First-principles data

hybrid DFT (HSE06) predicts that RbKO (P-62m) has a calculated least direct gap of 3.43 eV.
r²SCANh gives Sr2NbO3N (I4mm) a calculated least direct gap of 2.32 eV, a density of 5.31 g/cm³ and an energy above competing phases of 53 meV/atom.
HSEsol gives KCdAs (P6_3/mmc) a calculated least direct gap of 0.48 eV, a density of 4.30 g/cm³ and an energy above competing phases of 34 meV/atom.
hybrid DFT (HSE06) gives CaW2O7 (P312) a calculated least direct gap of 6.17 eV, a density of 3.71 g/cm³ and an energy above competing phases of 59 meV/atom.
hybrid DFT (HSE06) predicts that AcSI (R-3m) has a calculated least direct gap of 4.23 eV.
r²SCAN+U predicts that Sr2CoWO6 (P21/c) has a calculated least direct gap of 2.65 eV.
r²SCAN+rVV10 predicts that NaOH·3H2O (P63) has a calculated least direct gap of 5.34 eV.
hybrid DFT (HSE06) predicts that Be2BCN (P63/mmc) has a calculated least direct gap of 3.84 eV, a density of 2.70 g/cm³ and an energy above competing phases of 65 meV/atom.
vdW-DF3-opt2 gives DyCuS2 (P3m1) (remark: 4f levels left out) a calculated least direct gap of 1.85 eV.
HSEsol predicts that Li4GeSe4 (P-43m) has a calculated least direct gap of 1.36 eV, a density of 3.73 g/cm³ and an energy above competing phases of 166 meV/atom.
DFT (r2SCAN) predicts that LiGdO2 (Pnma) has a calculated least direct gap of 3.19 eV.
hybrid DFT (HSE06) gives ordered PdSe1.5S0.5 (P2_1) a calculated least direct gap of 1.40 eV.
HSEsol gives Mg3CdS4 (Pm) a calculated least direct gap of 3.63 eV, a density of 2.85 g/cm³ and an energy above competing phases of 41 meV/atom.
r²SCAN+rVV10 predicts that KMnCrTe2 (I-4m2) has a calculated least direct gap of 0.77 eV.
DFT (r2SCAN) gives PbOs2O6 (Amm2) a calculated least direct gap of 0.59 eV.
hybrid DFT (HSE06) predicts that Ni2VO4 (P2/m) has a calculated least direct gap of 2.16 eV.
hybrid DFT (HSE06) gives Au2SnBr8 (C2/m) a calculated least direct gap of 1.25 eV.
hybrid DFT (HSE06) predicts that α-BaZn2P2 has a calculated least direct gap of 0.94 eV.
HSE06+D3 predicts that Ir2Se3 (Pbcn) (no spin) has a calculated least direct gap of 1.10 eV and a density of 11.79 g/cm³.
hybrid DFT (HSE06) predicts that La3SbTe3 (R3c) has a calculated least direct gap of 1.00 eV.
PBE+U gives Ba2FeRuO6 (C2/m) a calculated least direct gap of 0.63 eV.
hybrid DFT (HSE06) predicts that BeHBO3 (P21) has a calculated least direct gap of 8.88 eV.
r²SCANh predicts that boron thiophosphate (I-4) has a calculated least direct gap of 3.51 eV, a density of 2.47 g/cm³ and an energy above competing phases of 24 meV/atom. In experiments on BPS4 (alloy, Ibam), the band gap is 3.3 eV (UV-vis-NIR spectroscopy). In experiments on BPS4 (α, orthorhombic, I222), the density is 1.98 g/cm³ (experimental, not X-ray).
hybrid DFT (HSE06) gives Ca2CdSb2 (Cmc2_1) a calculated least direct gap of 1.24 eV, a density of 4.81 g/cm³ and an energy above competing phases of -51 meV/atom.